Computed values

We ran LAK on CuTa4W5 (space group P4/mmm) (remark: doubtful: it includes the strain energy of another functional's geometry) and found that its formation energy is 0.10 eV per atom.
When WRu₂Ni₃Al₄ (space group P4mm, #99) (uniaxial strain ε = +1% along [110]) is calculated with DFT-r2SCAN (remark: doubtful), the energy difference ΔE with respect to the unstrained lattice is 0.980 meV per atom.
When La₂Ni₄AlSi₃ (space group P4̄m2, #115) is calculated with PET-OMat-S (machine-learned potential), the bulk elastic modulus is 117 GPa.
We ran DFT-PBEsol on Ni3P (space group P6322) and found that its V/N is 11.9 Å3/atom. When Ni3P (I-4) is measured, the volume is 10.98 Å³/atom (diffraction).
When LuAsO3 (space group R3m) is calculated with DFT-PBEsol, the V/N is 16.3 Å3/atom.
When Ni₂BrCl₃ (space group P1, #1) (P1 atomic arrangement with 36% mixed pairs) is calculated with LDA+U (remark: doubtful: it includes the strain energy of another functional's geometry), the energy relative to the P1 ordering with 50% unlike pairs is -0.014 meV per atom.
When Ti₁₀PdPt (space group C2/m, #12) is calculated with PET-OMAD-S (machine-learned potential), the V/N is 15.9 Å3/atom.
We ran PET-OMAD-S (machine-learned potential) on Pd₄Tl₃ (space group R3̄, #148) and found that its lowest zone-center optical phonon frequency (negative if imaginary) is 27.68 1/cm.
We ran MS2 on Nb₂VN₃ (space group R32, #155) (uniaxial strain ε = +2.4% along [11̄00]) and found that its DOS near E_F (about ±0.2 eV) is 0.097 states/eV per atom.
When SrTiNiAs₂ (space group I4̄m2, #119) (at the lattice parameters of SrVNiAs₂) is calculated with HISS (remark: doubtful), the calculated electronic band gap is 0.45 eV.
We ran MACE-MPA-0 (machine-learned potential) on Sn₄Pb₂STe₅ (space group P3m1, #156) (uniaxial strain ε = -1.5% along [112̄0]) and found that its energy difference ΔE with respect to the unstrained lattice is 0.710 meV per atom and its uniaxial stress (tension positive) is -0.558 GPa.
We ran PET-OMat-S (machine-learned potential) on Cr₂TaNbC₄ (space group P2/m, #10) and found that its V/N is 10.1 Å3/atom.
When TaVP₂O₁₀ (space group P4mm, #99) is calculated with DFT-PBEsol, the strong-absorption onset (α = 10 μm⁻¹) is 2.189 eV, the reflectance at 589 nm is 21.00 %, the index of refraction at 589 nm is 2.612, the extinction coefficient k at 589 nm is 0.421, the index of refraction at 193 nm is 1.534 and the extinction coefficient k at 193 nm is 1.107.
We ran DFT (LDA) on Ti₃MoGe₂ (space group P3̄m1, #164) and found that its DOS near E_F (about ±0.2 eV) is 0.753 states/eV per atom.
When WMoAs2Br2 (space group P3m1) (-1% biaxial strain in the (0001) plane) is calculated with r²SCAN+D3(BJ), the reciprocal of the direction-averaged inverse hole effective mass is 2.053 m_0.
When Bi₃Se₃O₂ (space group I4/mmm, #139) (pressurized to 2 GPa) is calculated with r²SCAN+D3(BJ), the lattice parameter a is 3.993 Å, the unit-cell edge length c is 44.03 Å, the density is 8.477 g/cc, the average nearest-neighbor distance ⟨d_NN⟩ is 2.480 Å, the minimum distance from O to its nearest neighbors is 2.350 Å and the longest O–X distance (X = first-shell neighbor) is 2.352 Å.
When InSc₃N₄ (space group R3m, #160) (+1.2% (0001) biaxial strain) is calculated with DFT-PBEsol, the V/N is 14.7 Å3/atom.
We ran DFT-r2SCAN on MgIrSn₂ (space group Cmcm, #63) (uniaxial strain ε = +1.5% along [001]) and found that its DOS near E_F (about ±0.2 eV) is 0.257 states/eV per atom, its energy difference ΔE with respect to the unstrained lattice is 1.712 meV per atom and its uniaxial stress (tension positive) is 1.900 GPa.
We ran BLYP on Co₂Pt₇ (space group P3̄1m, #162) and found that its net magnetization is 0.67 μB/atom.
When SrCa₃Ge₆ (space group Pm, #6) is calculated with DFT-r2SCAN, the avg. NN distance at the Sr site (4 neighbors) is 3.094 Å.
We ran r²SCAN+D3(BJ) on Ti₃S₄Te₂ (space group P3̄m1, #164) (at the lattice parameters of Hf₃S₄Te₂) and found that its average nearest-neighbor distance ⟨d_NN⟩ is 2.543 Å and its mean first-shell distance ⟨R⟩ for the Ti site is 2.468 Å.
When CaPbSn₂O₆ (space group Fm3̄m, #225) is calculated with SevenNet-l3i5 (machine-learned potential) (remark: without LO-TO splitting), the ω_max(Γ) is 775 1/cm.
When W₅Ta (space group P4/mmm, #123) (-2% (001) biaxial strain) is calculated with DFT-PBEsol, the DOS near E_F (about ±0.2 eV) is 0.408 states/eV per atom, the energy difference ΔE with respect to the unstrained lattice is 22.70 meV per atom and the ⟨σ_∥⟩ (tension positive) is -11.68 GPa.
When TaNb₂VN₄ (space group Pmm2, #25) is calculated with WC, the formation energy is -1.56 eV per atom.